Calculated properties

An indium-for-molybdenum substitution (InMo) in a sheet of MoS$_{2}$ (1 in 12) was studied in PBEsol, where its substitution energy equals 5.47 eV.

A neutral nitrogen vacancy (VN) (site 2 of 8) in monoclinic Ge$_{3}$N$_{8}$Si$_{3}$ [No. 6] (28-atom cell, from the pure elements) was studied in PET-OMat-S (machine-learned potential), where its formation energy equals 3.52 eV.

B2 AlCo (110) [No. 221] (12.0 Å film) was studied in LDA, where its density of states within about 0.2 eV of the Fermi energy equals 0.529 states/eV per atom.

rocksalt AgBr (001) (8.8 Å film) was studied in HSE06@PBE, where its calculated electronic band gap equals 2.21 eV. In the lab, bulk AgBr (Fm-3m) shows a band gap of 2.5 eV (powder, UV-vis diffuse reflectance).